First-principles data

- monoclinic Sr2Cu2ZrSe5 (space group C2/m): SevenNet-l3i5 (machine-learned potential) volume 24 Å³/atom
- tetragonal Ti8Ge (space group I4/mmm), +1% [110] uniaxial strain: GFN1-xTB (tight binding) volume 17 Å³/atom
- W3GaC2 (space group P63/mmc), at 8 GPa: AM05 volume 12 Å³/atom
- rhombohedral Zr4AlN5 (space group R-3m): PBEsol density of states within about 0.2 eV of the Fermi level 0.236 states/eV per atom
- monoclinic C10H8N6 (space group P21/c), [100], [010] shear strain component = +3.38%: SCAN0 computed band gap 4.8 eV
- cubic NiFe (space group Pm-3m): r2SCAN volume 11 Å³/atom; vs experimental value: NiFe (P4/mmm): volume = 11.49 Å³/atom (diffraction)
- SiH4 (space group C2/c), at 2 GPa: HSE06+D3 density 1.031 g/cm³, mean distance to the nearest neighbour 1.477 Å, shortest distance from H to its first shell of neighbours 1.476 Å, longest distance from H to its first shell of neighbours 1.478 Å
- monoclinic Pt5Se9Te (space group Cm): GAM (remark: doubtful: it includes the strain energy of another functional's geometry) energy of formation -0.1 eV/atom